When Li (Im-3m) is calculated with r2SCAN meta-GGA, the V/N is 21.0 A^3/atom. As measured, it has a volume of 21.63 Å³/atom (293 K, diffraction).
When IrPtSi2 (P4/mmm) is calculated with DFT (PBEsol), the V/N is 13.6 A^3/atom.
When B2 LuAu (+1.5% biaxial strain in the (001) plane) is calculated with CHGNet 0.3.0 (machine-learned potential), the V/N is 22.2 A^3/atom. In the lab, unstrained LuAu (Pm-3m) shows a volume of 21.35 Å³/atom (diffraction).
We ran DFT (PBEsol) on rhombohedral barium mercury oxide (BaHgO₂) (R-3m) and found that its V/N is 23.4 A^3/atom. In experiments on BaHgO2 (P6322), the volume is 20.59 Å³/atom (diffraction).
When CaF2 (Fm-3m) (-1.5% biaxial strain in the (001) plane) is calculated with DFT (PBEsol), the V/N is 13.0 A^3/atom. In experiments on unstrained CaF2 (Fm-3m), the volume is 13.59 Å³/atom (diffraction).
When AlSb (F-43m) (+1.5% biaxial strain in the (110) plane) is calculated with DFT (PBE), the V/N is 30.9 A^3/atom. Experiment gives unstrained AlSb (F-43m) a volume of 28.86 Å³/atom (diffraction).
When rhombohedral CsSbF₆ (R-3) is calculated with DFT (PBEsol), the V/N is 18.3 A^3/atom. Measurements on CsSbF6 (R-3) find a volume of 18.62 Å³/atom (diffraction).
When cubic lithium silver bromide (LiAg₃Br₄) (Pm-3m) is calculated with DFT (PBEsol), the V/N is 22.5 A^3/atom.